Relaxed structures from a DFT study of interstitial Mn in GeTe (R3m)

They can include metastable forms and reference structures, such as a clean host or a free molecule. Learned potentials proposed many of the starting structures, and made any amorphous part.

A periodic cell (Ge25MnTe25, charge -1, atomic moments summing to 2.5 μB), relaxed in r2SCAN+rVV10 with forces of up to 0.19 eV/Å left:
51
Lattice="0 0 -10.8076 10.4285 6.0209 -3.6025 0 -12.0418 -3.6025" pbc="T T T"
Te 10.389 -3.627 -16.262
Ge 8.32 -4.75 -14.67
Te 2.098 -6.052 -12.676
Te 6.211 -6.022 -12.707
Te 4.162 -2.405 -12.659
Te 8.364 -2.404 -12.682
Te 6.235 1.212 -12.658
Te 8.278 4.774 -12.506
Ge 6.31 -3.631 -11.166
Ge 8.361 0.023 -11.152
Ge 0.036 -7.26 -11.143
Ge 2.247 -3.665 -11.058
Ge 10.392 -3.627 -11.077
Ge 4.179 0.029 -11.145
Ge 4.098 -7.251 -11.04
Ge 6.187 3.568 -11.047
Te 8.384 -4.593 -9.236
Te 2.11 -8.422 -9.124
Te 0.013 -4.82 -9.062
Te 4.227 -4.836 -9.071
Te 2.057 -1.239 -9.057
Te 6.239 -1.186 -9.074
Te 8.32 2.361 -9.104
Te 10.423 6.011 -9.062
Te 4.136 2.381 -9.033
Ge 8.313 4.796 -7.788
Ge 2.155 -6.018 -7.601
Ge 6.438 -6.157 -7.47
Ge 0.049 -2.469 -7.466
Ge 4.16 -2.366 -7.539
Ge 8.384 -2.245 -7.462
Ge 2.084 1.2 -7.548
Ge 6.198 1.144 -7.431
Te 4.17 -7.255 -5.457
Te 0.002 -7.244 -5.462
Te 2.103 -3.607 -5.481
Te 6.266 -3.605 -5.463
Te 4.196 0.002 -5.519
Te 8.358 0.05 -5.466
Te 6.127 3.531 -5.422
Mn 8.424 4.857 -5.305
Ge 0.014 -4.771 -3.961
Ge 6.302 -1.154 -3.998
Ge 2.12 -8.441 -3.941
Ge 4.205 -4.815 -3.948
Ge 2.057 -1.241 -3.867
Ge 8.316 2.624 -3.864
Ge 3.957 2.276 -3.764
Ge 10.173 5.872 -3.837
Te 0.216 -2.5 -2.022
Te 2.067 1.191 -1.898

A periodic cell (Ge25MnTe25, atomic moments summing to 3.3 μB), relaxed in r2SCAN+rVV10 with forces of up to 0.14 eV/Å left:
51
Lattice="0 0 -10.8076 10.4285 6.0209 -3.6025 0 -12.0418 -3.6025" pbc="T T T"
Te 8.354 -7.2 -16.367
Ge 8.328 -4.792 -14.464
Te 6.271 -6.002 -12.951
Te 4.201 -2.385 -12.967
Te 0.032 -9.598 -12.905
Te 4.171 -9.624 -12.907
Te 2.096 -5.991 -12.934
Te 8.383 -2.387 -12.927
Te 6.261 1.223 -12.903
Ge 6.213 3.569 -10.962
Ge 0 -7.273 -10.873
Ge 4.083 -7.199 -10.931
Ge 6.2 -3.654 -10.936
Ge 2.066 -3.629 -10.871
Ge 8.307 -0.017 -10.856
Ge 4.152 -0.014 -10.844
Te 6.107 -8.508 -9.375
Te 4.209 -4.813 -9.35
Te 8.377 -4.719 -9.359
Te 0.053 -12.009 -9.319
Te 2.1 -8.409 -9.334
Te 0.051 -4.789 -9.326
Te 2.138 -1.188 -9.295
Te 6.286 -1.208 -9.343
Te 8.363 2.415 -9.344
Ge 2.105 1.2 -7.354
Ge 8.409 4.849 -7.397
Ge 0.046 -9.653 -7.323
Ge 2.059 -6.059 -7.263
Ge 6.146 -5.989 -7.26
Ge 4.136 -2.405 -7.278
Ge 6.248 1.109 -7.318
Ge 10.372 1.166 -7.328
Ge 0.02 -2.439 -7.246
Ge 8.323 -2.44 -7.237
Te 0.033 -7.212 -5.755
Te 2.08 -10.833 -5.685
Te 4.171 -7.251 -5.697
Te 2.13 -3.591 -5.721
Te 6.309 -3.556 -5.69
Te 4.19 -0.004 -5.749
Te 8.369 0.048 -5.727
Mn 8.225 4.71 -4.679
Ge 2.081 -8.45 -3.662
Ge 4.146 -4.853 -3.652
Ge 6.236 -1.255 -3.682
Ge 2.101 -1.156 -3.739
Ge 4.15 2.39 -3.661
Ge 8.314 2.241 -3.64
Te 0.114 -2.426 -2.179
Ge 0.032 0.019 -0.088

A periodic cell (Ge25MnTe25, net moment 3 μB), relaxed in HSE06:
51
Lattice="0 0 -10.8076 10.4285 6.0209 -3.6025 0 -12.0418 -3.6025" pbc="T T T"
Ge 8.313 -4.837 -14.476
Ge 10.409 -1.256 -14.455
Ge 8.307 2.161 -14.448
Te 2.072 -6.007 -12.973
Te 6.265 -6.029 -12.966
Te 4.187 -2.397 -12.975
Te 0.028 -9.599 -12.91
Te 8.366 -2.399 -12.944
Te 6.244 1.196 -12.93
Te 8.366 4.831 -12.79
Ge 6.215 3.581 -10.96
Ge 4.071 -7.21 -10.926
Ge 6.203 -3.666 -10.924
Ge 2.025 -3.62 -10.887
Ge 4.142 -0.017 -10.852
Ge 8.296 -0.039 -10.865
Ge 10.399 3.592 -10.871
Ge 0.107 0.06 -10.827
Te 2.085 -8.424 -9.358
Te 4.204 -4.833 -9.355
Te 8.368 -4.703 -9.386
Te 6.265 -1.23 -9.374
Te 8.344 2.415 -9.362
Te 0.029 -4.798 -9.331
Te 2.132 -1.201 -9.305
Te 4.149 2.394 -9.326
Ge 8.4 4.846 -7.523
Ge 2.098 1.206 -7.35
Ge 0.033 -9.655 -7.322
Ge 2.038 -6.05 -7.258
Ge 8.308 -2.466 -7.279
Ge 4.119 -2.408 -7.251
Ge 6.225 1.105 -7.323
Ge 10.36 1.177 -7.319
Ge 6.031 -5.933 -7.243
Te 0.019 -7.223 -5.769
Te 4.177 -0.01 -5.759
Te 6.052 3.492 -5.813
Te 4.159 -7.241 -5.724
Te 2.107 -3.601 -5.738
Te 6.29 -3.598 -5.723
Te 0.025 0.012 -5.714
Te 8.348 0.033 -5.748
Mn 8.195 4.727 -4.741
Ge 2.061 -8.454 -3.65
Ge 4.118 -4.844 -3.658
Ge 2.089 -1.172 -3.722
Ge 6.215 -1.242 -3.658
Ge 4.163 2.399 -3.702
Te 0.114 -2.447 -2.185
Te 2.069 1.191 -2.111

A periodic cell (Ge25MnTe25, charge -1, net moment 4 μB), relaxed in HSE06:
51
Lattice="0 0 -10.8076 10.4285 6.0209 -3.6025 0 -12.0418 -3.6025" pbc="T T T"
Ge 8.32 -4.834 -14.423
Ge 6.249 -1.229 -14.369
Te 0.041 -9.631 -12.913
Te 6.293 -6.013 -12.893
Te 8.383 4.838 -12.88
Te 2.081 -6.019 -12.837
Te 4.164 -2.429 -12.825
Te 8.362 -2.411 -12.848
Te 6.28 1.2 -12.848
Ge 8.443 0.036 -10.955
Ge 0.016 -7.207 -10.861
Ge 2.1 -3.621 -10.928
Ge 6.258 -3.634 -10.898
Ge 4.163 -0.017 -10.891
Ge 4.137 -7.272 -10.849
Ge 6.278 3.592 -10.84
Te 6.305 -1.191 -9.419
Te 2.136 -8.429 -9.278
Te 0.031 -4.819 -9.258
Te 4.181 -4.808 -9.266
Te 8.399 -4.785 -9.285
Te 2.113 -1.224 -9.265
Te 4.244 2.416 -9.285
Te 8.37 2.409 -9.276
Ge 3.909 -2.581 -7.371
Ge 8.563 -2.428 -7.442
Ge 6.365 1.375 -7.442
Ge 2.106 -6.016 -7.302
Ge 0.027 -2.427 -7.298
Ge 0.006 -9.631 -7.236
Ge 6.228 -6.049 -7.228
Ge 2.064 1.168 -7.228
Ge 8.357 4.782 -7.21
Mn 6.244 -1.226 -6.603
Te 0.032 -7.225 -5.673
Te 4.195 -7.204 -5.708
Te 0.042 -0.014 -5.709
Te 6.294 3.619 -5.706
Te 2.049 -3.653 -5.622
Te 8.472 0.056 -5.572
Te 6.205 -3.741 -5.546
Te 4.05 -0.004 -5.545
Ge 0.051 -4.807 -3.656
Ge 4.189 -4.803 -3.67
Ge 2.121 -1.223 -3.668
Ge 2.082 -8.427 -3.608
Ge 4.158 2.372 -3.616
Ge 8.383 2.386 -3.649
Ge 10.39 5.984 -3.646
Te 2.124 1.207 -2.085
Te 0.013 -2.437 -2.032

A periodic cell (Ge25MnTe25, charge -1, net moment 2 μB), relaxed in HSE06:
51
Lattice="0 0 -10.8076 10.4285 6.0209 -3.6025 0 -12.0418 -3.6025" pbc="T T T"
Ge 8.312 -4.829 -14.424
Ge 6.254 -1.225 -14.348
Te 0.021 -9.63 -12.91
Te 2.1 -6.036 -12.855
Te 6.267 -6.022 -12.903
Te 4.17 -2.426 -12.85
Te 8.377 -2.418 -12.868
Te 6.28 1.213 -12.868
Te 8.376 4.827 -12.88
Ge 0.029 -7.22 -10.865
Ge 6.252 -3.657 -10.891
Ge 2.084 -3.632 -10.867
Ge 4.143 -0.011 -10.889
Ge 8.403 0.016 -10.9
Ge 4.139 -7.261 -10.849
Ge 6.271 3.593 -10.839
Te 6.282 -1.206 -9.426
Te 2.125 -8.43 -9.278
Te 0.03 -4.817 -9.275
Te 4.181 -4.826 -9.276
Te 8.377 -4.799 -9.296
Te 2.098 -1.216 -9.276
Te 4.22 2.402 -9.296
Te 8.365 2.415 -9.272
Ge 8.549 -2.452 -7.441
Ge 6.337 1.379 -7.44
Ge 2.101 -6.039 -7.283
Ge 4.016 -2.518 -7.35
Ge 0.006 -2.415 -7.281
Ge 0.006 -9.639 -7.235
Ge 6.223 -6.045 -7.212
Ge 2.064 1.159 -7.211
Ge 8.35 4.766 -7.203
Mn 6.289 -1.201 -6.594
Te 0.033 -7.233 -5.669
Te 4.19 -7.199 -5.691
Te 2.059 -3.646 -5.671
Te 0.044 -0.021 -5.692
Te 6.286 3.604 -5.704
Te 8.488 0.067 -5.617
Te 6.244 -3.748 -5.542
Te 4.062 0.032 -5.538
Ge 0.098 -4.779 -3.652
Ge 4.216 -4.801 -3.688
Ge 2.136 -1.202 -3.688
Ge 8.376 2.403 -3.657
Ge 2.062 -8.426 -3.6
Ge 4.161 2.363 -3.617
Ge 10.399 5.982 -3.644
Te 2.104 1.187 -2.095
Te 0.009 -2.413 -2.047

A periodic cell (Ge25MnTe25, charge -3, net moment 2 μB), relaxed in HSE06:
51
Lattice="0 0 -10.8076 10.4285 6.0209 -3.6025 0 -12.0418 -3.6025" pbc="T T T"
Te 10.411 -3.596 -16.34
Ge 8.373 -4.66 -14.553
Ge 10.408 -1.348 -14.566
Te 4.225 -2.378 -12.983
Te 2.091 -6.019 -12.908
Te 6.25 -5.995 -12.852
Te 8.407 -2.329 -12.837
Te 6.181 1.24 -12.733
Te 8.287 4.778 -12.311
Ge 4.134 -7.186 -10.976
Ge 4.236 0.034 -11.044
Ge 6.216 -3.681 -10.941
Ge 8.201 -0.042 -10.927
Ge 6.078 3.506 -10.881
Ge 2.122 -3.68 -10.715
Te 8.428 -4.552 -9.374
Te 2.127 -8.374 -9.28
Te 4.323 -4.833 -9.262
Te 6.263 -1.209 -9.306
Te 8.367 2.381 -9.25
Te 0.09 -4.758 -9.189
Te 4.084 2.35 -9.211
Te 2.096 -1.235 -9.137
Ge 8.368 4.826 -7.927
Ge 0.004 -9.591 -7.426
Ge 1.975 -6.058 -7.38
Ge 4.039 -2.36 -7.361
Ge 6.278 1.145 -7.373
Ge 2.112 1.214 -7.372
Ge 0.159 -2.468 -7.346
Ge 10.351 1.195 -7.339
Ge 6.678 -6.398 -7.246
Ge 8.306 -2.35 -7.113
Te 0.061 -7.202 -5.775
Te 6.084 3.505 -5.766
Te 0.083 0.044 -5.684
Te 4.247 0.001 -5.677
Te 8.407 0.134 -5.659
Te 2.192 -3.608 -5.631
Te 6.357 -3.573 -5.587
Te 4.168 -7.318 -5.529
Mn 8.386 4.837 -5.436
Ge 2.154 -8.397 -3.836
Ge 6.175 -1.288 -3.777
Ge 2.127 -1.228 -3.823
Ge 4.07 -4.929 -3.722
Ge 4.012 2.311 -3.611
Ge 8.229 2.951 -3.646
Ge 9.901 5.714 -3.612
Te 0.274 -2.474 -2.168
Te 2.036 1.171 -2.049

A periodic cell (Ge25MnTe25, net moment 5 μB), relaxed in HSE06:
51
Lattice="0 0 -10.8076 10.4285 6.0209 -3.6025 0 -12.0418 -3.6025" pbc="T T T"
Te 10.412 -3.646 -16.538
Ge 8.333 -4.864 -14.499
Ge 10.407 -1.25 -14.458
Ge 8.293 2.186 -14.396
Te 2.085 -6.026 -12.973
Te 4.175 -2.405 -12.973
Te 6.249 -6.039 -12.94
Te 8.362 -2.413 -12.948
Te 6.214 1.18 -12.928
Te 8.253 4.762 -12.715
Ge 4.153 -7.226 -10.945
Ge 2.029 -3.605 -10.891
Ge 6.192 -3.633 -10.907
Ge 8.304 -0.038 -10.866
Ge 6.251 3.607 -10.937
Ge 10.388 3.622 -10.895
Ge 4.12 -0.009 -10.84
Te 2.095 -8.438 -9.365
Te 4.19 -4.829 -9.354
Te 8.376 -4.705 -9.431
Te 6.25 -1.204 -9.371
Te 0.011 -4.827 -9.346
Te 2.054 -1.206 -9.332
Te 4.111 2.366 -9.275
Te 8.324 2.404 -9.339
Te 10.4 6.004 -9.305
Ge 8.405 4.847 -7.534
Ge 0.093 -9.634 -7.349
Ge 8.322 -2.464 -7.289
Ge 4.124 -2.408 -7.251
Ge 2.117 1.217 -7.333
Ge 6.253 1.182 -7.344
Ge 10.38 1.151 -7.307
Ge 2.051 -6.039 -7.235
Ge 6.042 -5.961 -7.191
Te 0.01 -7.229 -5.766
Te 4.175 0.011 -5.762
Te 8.343 0.022 -5.751
Te 4.13 -7.254 -5.724
Te 2.097 -3.603 -5.742
Te 6.256 -3.605 -5.744
Te 6.073 3.499 -5.733
Mn 8.283 4.777 -4.685
Ge 4.165 2.402 -3.793
Ge 4.126 -4.842 -3.661
Ge 2.133 -1.128 -3.747
Ge 2.059 -8.475 -3.633
Ge 6.231 -1.233 -3.632
Te 0.114 -2.443 -2.227
Te 2.053 1.185 -2.079
Ge 0.195 0.106 -0.179

A periodic cell (Ge25MnTe25, charge -4, net moment 3 μB), relaxed in HSE06 with forces of up to 0.11 eV/Å left:
51
Lattice="0 0 -10.8076 10.4285 6.0209 -3.6025 0 -12.0418 -3.6025" pbc="T T T"
Te 10.388 -3.596 -16.321
Ge 8.386 -4.62 -14.58
Te 2.076 -6.018 -12.862
Te 4.185 -2.403 -12.863
Te 6.211 -6.009 -12.798
Te 8.385 -2.322 -12.792
Te 6.193 1.245 -12.721
Te 8.296 4.784 -12.274
Ge 4.266 0.025 -11.07
Ge 0.005 -7.311 -11.033
Ge 4.134 -7.186 -11.012
Ge 10.42 -3.554 -11.03
Ge 8.323 -0.001 -11.029
Ge 2.19 -3.659 -10.859
Ge 6.209 -3.651 -10.949
Ge 6.093 3.515 -10.878
Te 8.41 -4.574 -9.367
Te 6.256 -1.221 -9.259
Te 2.097 -8.384 -9.242
Te 4.256 -4.839 -9.218
Te 4.083 2.35 -9.172
Te 8.334 2.354 -9.196
Te 0.055 -4.783 -9.138
Te 2.084 -1.256 -9.117
Ge 8.367 4.825 -7.936
Ge 1.978 -6.043 -7.435
Ge 0.199 -2.475 -7.372
Ge 4.102 -2.366 -7.431
Ge 6.277 1.146 -7.409
Ge 2.117 1.217 -7.391
Ge 8.357 -2.301 -7.256
Ge 10.373 1.175 -7.348
Ge 6.686 -6.389 -7.232
Te 6.055 3.487 -5.754
Te 0.02 -7.226 -5.654
Te 2.188 -3.63 -5.587
Te 0.076 0.04 -5.646
Te 4.223 -0.021 -5.639
Te 8.368 0.081 -5.617
Te 4.179 -7.311 -5.518
Te 6.315 -3.591 -5.535
Mn 8.346 4.814 -5.433
Ge 2.162 -8.367 -3.862
Ge 4.169 -4.844 -3.825
Ge 6.19 -1.294 -3.831
Ge 2.134 -1.246 -3.825
Ge 3.988 2.297 -3.654
Ge 9.903 5.715 -3.671
Ge 8.239 2.954 -3.634
Te 0.244 -2.48 -2.162
Te 2.04 1.174 -2.013

A periodic cell (Ge25MnTe25, charge +2, net moment 5 μB), relaxed in DD-RSH-CAM:
51
Lattice="0 0 -10.8076 10.4285 6.0209 -3.6025 0 -12.0418 -3.6025" pbc="T T T"
Ge 8.32 -4.817 -14.451
Ge 10.407 -1.206 -14.441
Ge 8.334 2.173 -14.4
Te 2.083 -6.008 -12.956
Te 4.177 -2.393 -12.952
Te 0.028 -9.586 -12.896
Te 6.253 -6.004 -12.949
Te 8.367 -2.379 -12.909
Te 6.262 1.194 -12.919
Te 8.399 4.845 -12.706
Ge 4.099 -7.194 -10.936
Ge 2.043 -3.608 -10.9
Ge 6.175 -3.626 -10.929
Ge 8.32 -0.09 -10.884
Ge 6.222 3.588 -10.874
Ge 4.154 -0.022 -10.848
Ge 10.422 3.585 -10.849
Ge 0.177 0.095 -10.724
Te 8.355 -4.686 -9.453
Te 6.269 -1.219 -9.353
Te 2.104 -8.405 -9.343
Te 0.034 -4.808 -9.305
Te 4.188 -4.818 -9.329
Te 2.146 -1.211 -9.293
Te 4.169 2.401 -9.322
Te 8.357 2.389 -9.348
Ge 8.315 4.796 -7.613
Ge 0.055 -9.635 -7.329
Ge 8.327 -2.454 -7.297
Ge 6.251 1.117 -7.334
Ge 10.379 1.132 -7.327
Ge 2.123 1.219 -7.263
Ge 2.058 -6.039 -7.24
Ge 6.053 -5.92 -7.196
Ge 4.163 -2.433 -7.236
Te 6.174 3.558 -5.899
Te 0.021 -7.236 -5.745
Te 4.168 -7.221 -5.715
Te 2.13 -3.615 -5.703
Te 6.285 -3.596 -5.702
Te 0.032 0.015 -5.717
Te 4.207 -0.004 -5.739
Te 8.353 0.011 -5.727
Mn 8.342 4.81 -4.664
Ge 4.088 -4.801 -3.678
Ge 2.115 -1.164 -3.727
Ge 4.175 2.406 -3.689
Ge 2.065 -8.441 -3.642
Ge 6.234 -1.228 -3.637
Te 0.123 -2.472 -2.249
Te 2.108 1.213 -2.121

A periodic cell (Ge25MnTe25, charge +1, net moment 4 μB), relaxed in DD-RSH-CAM:
51
Lattice="0 0 -10.8076 10.4285 6.0209 -3.6025 0 -12.0418 -3.6025" pbc="T T T"
Te 10.425 -3.609 -16.51
Ge 8.317 -4.845 -14.501
Ge 10.395 -1.229 -14.465
Ge 8.291 2.164 -14.402
Te 2.073 -6.026 -12.96
Te 4.158 -2.402 -12.953
Te 6.245 -6.029 -12.939
Te 8.355 -2.401 -12.922
Te 6.222 1.182 -12.907
Te 8.321 4.8 -12.723
Ge 4.118 -7.223 -10.942
Ge 2.035 -3.62 -10.906
Ge 6.17 -3.63 -10.939
Ge 8.299 -0.067 -10.89
Ge 4.128 -0.018 -10.857
Ge 6.235 3.595 -10.93
Ge 10.393 3.596 -10.899
Te 2.087 -8.427 -9.351
Te 8.342 -4.675 -9.438
Te 6.251 -1.22 -9.357
Te 0.013 -4.824 -9.319
Te 4.181 -4.83 -9.333
Te 2.09 -1.215 -9.305
Te 4.135 2.386 -9.3
Te 8.334 2.398 -9.335
Te 10.425 6.013 -9.319
Ge 8.403 4.848 -7.634
Ge 0.056 -9.651 -7.339
Ge 8.316 -2.457 -7.304
Ge 4.137 -2.432 -7.26
Ge 10.375 1.132 -7.337
Ge 2.138 1.231 -7.342
Ge 6.235 1.151 -7.34
Ge 2.043 -6.039 -7.248
Ge 6.022 -5.947 -7.196
Te 6.08 3.508 -5.763
Te 4.138 -7.252 -5.702
Te 0.001 -7.246 -5.749
Te 2.1 -3.608 -5.717
Te 6.261 -3.601 -5.716
Te 4.176 -0.007 -5.75
Te 8.34 0.007 -5.731
Mn 8.309 4.794 -4.714
Ge 4.197 2.417 -3.782
Ge 2.05 -8.465 -3.654
Ge 4.094 -4.826 -3.686
Ge 2.104 -1.154 -3.736
Ge 6.222 -1.237 -3.645
Te 0.126 -2.483 -2.232
Te 2.078 1.196 -2.078
Ge 0.222 0.126 -0.103

A periodic cell (Ge25MnTe25, net moment 3 μB), relaxed in DD-RSH-CAM with forces of up to 0.11 eV/Å left:
51
Lattice="0 0 -10.8076 10.4285 6.0209 -3.6025 0 -12.0418 -3.6025" pbc="T T T"
Te 10.423 -3.642 -16.444
Ge 10.161 -1.387 -14.59
Ge 8.367 -4.842 -14.524
Ge 8.327 2.366 -14.409
Te 2.098 -6.036 -13.023
Te 8.315 -2.446 -12.87
Te 6.282 -6.042 -12.84
Te 4.186 -2.408 -12.843
Te 6.286 1.174 -12.844
Te 8.389 4.792 -12.823
Te 10.295 1.232 -12.703
Ge 4.438 -7.346 -11.071
Ge 2.131 -3.349 -11.076
Ge 8.349 -0.007 -10.899
Ge 6.272 3.585 -10.866
Ge 8.31 -7.22 -10.845
Ge 6.25 -3.641 -10.798
Ge 4.177 -0.063 -10.841
Ge 10.401 3.571 -10.841
Mn 2.111 -6.017 -10.188
Te 2.099 -1.207 -9.263
Te 4.203 2.406 -9.257
Te 8.349 2.389 -9.255
Te 0.007 -12.032 -9.239
Te 8.344 -4.845 -9.202
Te 6.252 -1.222 -9.203
Te 10.413 -1.235 -9.202
Te 2.059 -8.585 -9.105
Te 4.33 -4.75 -9.113
Ge 0.018 -9.66 -7.3
Ge 6.279 -6.043 -7.267
Ge 8.3 -2.455 -7.264
Ge 4.187 -2.412 -7.267
Ge 6.186 1.166 -7.287
Ge 10.39 1.17 -7.316
Ge 2.062 1.181 -7.206
Ge 2.044 -6.068 -7.105
Te 6.28 3.592 -5.659
Te 4.188 -7.245 -5.621
Te 2.097 -3.621 -5.62
Te 6.276 -3.624 -5.625
Te 4.192 0.021 -5.62
Te 8.335 -0.023 -5.637
Ge 2.055 -8.484 -3.71
Ge 4.208 -4.819 -3.711
Ge 2.089 -1.21 -3.661
Ge 6.27 -1.204 -3.718
Ge 10.379 5.939 -3.688
Ge 4.142 2.372 -3.638
Te 0.035 -2.412 -2.054
Te 2.09 1.188 -2.05

A periodic cell (Ge25MnTe25, charge -1, net moment 2 μB), relaxed in DD-RSH-CAM:
51
Lattice="0 0 -10.8076 10.4285 6.0209 -3.6025 0 -12.0418 -3.6025" pbc="T T T"
Ge 8.318 -4.834 -14.458
Ge 6.244 -1.228 -14.303
Te 0.029 -9.631 -12.883
Te 6.263 -6.026 -12.879
Te 2.117 -6.045 -12.824
Te 4.169 -2.426 -12.85
Te 8.384 -2.417 -12.833
Te 6.285 1.22 -12.834
Te 8.38 4.834 -12.836
Ge 4.134 -7.253 -10.894
Ge 0.023 -7.233 -10.885
Ge 6.246 -3.671 -10.922
Ge 2.057 -3.647 -10.86
Ge 4.129 -0.008 -10.921
Ge 8.376 0.002 -10.899
Ge 6.28 3.61 -10.891
Te 6.27 -1.213 -9.445
Te 0.037 -4.813 -9.255
Te 8.376 -4.803 -9.284
Te 4.218 2.404 -9.285
Te 2.131 -8.43 -9.234
Te 4.172 -4.835 -9.244
Te 2.086 -1.22 -9.243
Te 8.367 2.429 -9.241
Ge 8.627 -2.535 -7.489
Ge 6.307 1.489 -7.489
Ge 3.946 -2.559 -7.362
Ge 0.024 -9.64 -7.287
Ge 2.126 -6.05 -7.333
Ge 0.012 -2.389 -7.333
Ge 6.243 -6.036 -7.219
Ge 2.08 1.172 -7.219
Ge 8.368 4.76 -7.25
Mn 6.314 -1.186 -6.582
Te 4.19 -7.201 -5.65
Te 2.066 -3.642 -5.679
Te 0.043 -0.02 -5.652
Te 6.288 3.61 -5.679
Te 0.045 -7.239 -5.638
Te 6.265 -3.776 -5.52
Te 4.049 0.065 -5.516
Te 8.532 0.093 -5.547
Ge 4.201 -4.832 -3.705
Ge 2.103 -1.199 -3.707
Ge 4.16 2.371 -3.651
Ge 8.364 2.406 -3.679
Ge 10.404 5.974 -3.69
Ge 2.066 -8.407 -3.647
Ge 0.044 -4.809 -3.645
Te 2.098 1.185 -2.072
Te 0.009 -2.394 -2.016

A periodic cell (Ge25MnTe25, charge -2, net moment 3 μB), relaxed in DD-RSH-CAM:
51
Lattice="0 0 -10.8076 10.4285 6.0209 -3.6025 0 -12.0418 -3.6025" pbc="T T T"
Ge 8.38 -4.801 -14.619
Ge 10.405 -1.248 -14.509
Te 2.113 -6.014 -12.881
Te 4.179 -2.402 -12.878
Te 8.384 -2.429 -12.858
Te 8.366 4.828 -12.867
Te 0.004 -9.642 -12.84
Te 6.27 -6.004 -12.847
Te 6.268 1.201 -12.812
Ge 4.195 -6.959 -11.144
Ge 10.413 -3.623 -10.975
Ge 4.171 -0.01 -11.02
Ge 6.263 3.616 -10.969
Ge 6.26 -3.681 -10.933
Ge 2.009 -3.648 -10.949
Ge 8.337 -0.003 -10.94
Te 4.184 2.413 -9.414
Te 4.198 -4.826 -9.301
Te 6.28 -1.186 -9.278
Te 0.036 -4.799 -9.236
Te 8.329 -4.812 -9.206
Te 2.082 -1.198 -9.238
Te 8.364 2.41 -9.249
Te 10.422 6.014 -9.242
Te 1.931 -8.356 -9.127
Ge 1.857 1.071 -7.453
Ge 6.501 1.087 -7.544
Ge 6.266 -6.01 -7.374
Ge 0.034 -2.391 -7.419
Ge 8.382 4.838 -7.351
Ge 2.044 -6.05 -7.296
Ge 8.278 -2.458 -7.344
Ge 4.128 -2.411 -7.301
Ge 10.374 1.238 -7.331
Mn 4.226 2.436 -6.531
Te 0.012 -7.225 -5.673
Te 2.091 -3.569 -5.652
Te 8.349 0.027 -5.698
Te 4.173 -7.216 -5.609
Te 6.294 -3.592 -5.631
Te 10.426 3.596 -5.602
Te 4.158 -0.175 -5.526
Te 6.46 3.73 -5.536
Ge 2.077 -8.431 -3.817
Ge 2.072 -1.218 -3.768
Ge 8.359 2.41 -3.769
Ge 4.167 -4.825 -3.735
Ge 6.212 -1.229 -3.695
Ge 10.384 5.994 -3.718
Ge 4.162 2.401 -3.551
Te 2.092 1.206 -2.049

A periodic cell (Ge25MnTe25, charge -2, net moment 5 μB), relaxed in DD-RSH-CAM:
51
Lattice="0 0 -10.8076 10.4285 6.0209 -3.6025 0 -12.0418 -3.6025" pbc="T T T"
Te 10.425 -3.618 -16.427
Ge 8.368 -4.797 -14.634
Te 2.102 -6.002 -12.845
Te 6.263 -6.001 -12.844
Te 4.168 -2.422 -12.835
Te 8.356 -2.425 -12.806
Te 6.262 1.181 -12.789
Te 8.374 4.832 -12.845
Ge 4.2 -6.917 -11.123
Ge 2.077 -3.647 -11.024
Ge 6.293 -3.634 -11.009
Ge 10.399 -3.622 -10.975
Ge 4.166 -0.026 -11.037
Ge 8.396 -0.015 -10.976
Ge 6.272 3.619 -11.017
Ge 0.045 -7.224 -10.921
Te 4.192 2.419 -9.468
Te 0.036 -4.823 -9.211
Te 4.156 -4.812 -9.216
Te 8.303 -4.837 -9.187
Te 2.08 -1.206 -9.221
Te 6.282 -1.203 -9.243
Te 10.417 -1.202 -9.232
Te 8.365 2.401 -9.241
Te 10.395 6 -9.2
Te 1.945 -8.389 -9.087
Ge 1.794 1.034 -7.454
Ge 6.54 1.072 -7.519
Ge 2.08 -5.982 -7.372
Ge 6.254 -6.005 -7.384
Ge 0.031 -2.4 -7.428
Ge 8.309 -2.403 -7.422
Ge 4.196 -2.375 -7.319
Ge 8.335 4.809 -7.318
Mn 4.162 2.401 -6.682
Te 4.156 -7.212 -5.584
Te 2.079 -3.596 -5.601
Te 6.271 -3.582 -5.609
Te 8.34 -0.019 -5.613
Te 10.392 3.585 -5.584
Te 4.137 -0.144 -5.485
Te 6.386 3.684 -5.511
Ge 2.063 -8.423 -3.832
Ge 0.001 -4.779 -3.805
Ge 4.187 -4.767 -3.771
Ge 2.066 -1.228 -3.769
Ge 6.291 -1.231 -3.77
Ge 8.357 2.394 -3.782
Ge 10.4 6.001 -3.741
Ge 4.17 2.405 -3.535
Te 2.089 1.204 -2.004

A periodic cell (Ge25MnTe25, charge -4, net moment 1 μB), relaxed in DD-RSH-CAM with forces of up to 0.14 eV/Å left:
51
Lattice="0 0 -10.8076 10.4285 6.0209 -3.6025 0 -12.0418 -3.6025" pbc="T T T"
Ge 8.354 -4.835 -14.586
Ge 10.415 -1.214 -14.52
Te 2.086 -6.023 -12.892
Te 4.203 -2.376 -12.865
Te 0.004 -9.627 -12.815
Te 6.28 -6.038 -12.835
Te 8.383 -2.368 -12.811
Te 6.233 1.193 -12.822
Te 8.316 4.796 -12.585
Ge 4.156 -7.222 -11.015
Ge 2.061 -3.613 -10.996
Ge 6.248 -3.642 -10.982
Ge 8.287 -0.053 -10.993
Ge 4.157 -0.006 -10.978
Ge 6.251 3.603 -10.983
Ge 10.422 3.624 -10.985
Te 2.116 -8.412 -9.265
Te 8.409 -4.607 -9.295
Te 6.261 -1.211 -9.289
Te 0.025 -4.785 -9.244
Te 4.255 -4.84 -9.202
Te 2.097 -1.212 -9.213
Te 4.119 2.373 -9.176
Te 8.344 2.428 -9.233
Te 10.407 6.004 -9.197
Ge 8.312 4.794 -7.629
Ge 0.051 -9.614 -7.408
Ge 2.074 -6.066 -7.372
Ge 8.335 -2.436 -7.393
Ge 2.102 1.209 -7.428
Ge 6.256 1.181 -7.413
Ge 10.403 1.202 -7.379
Ge 6.058 -5.944 -7.287
Ge 4.161 -2.422 -7.314
Te 0.049 -7.222 -5.659
Te 4.206 0.01 -5.663
Te 6.035 3.479 -5.706
Te 4.154 -7.249 -5.618
Te 2.145 -3.606 -5.606
Te 6.301 -3.615 -5.643
Te 8.37 0.076 -5.599
Mn 8.304 4.79 -4.738
Ge 2.076 -8.447 -3.773
Ge 4.101 -4.845 -3.788
Ge 2.133 -1.177 -3.805
Ge 6.216 -1.2 -3.771
Ge 4.093 2.359 -3.816
Ge 8.315 2.192 -3.684
Te 0.219 -2.463 -2.09
Te 2.077 1.194 -1.995
Ge 0.198 0.109 -0.094
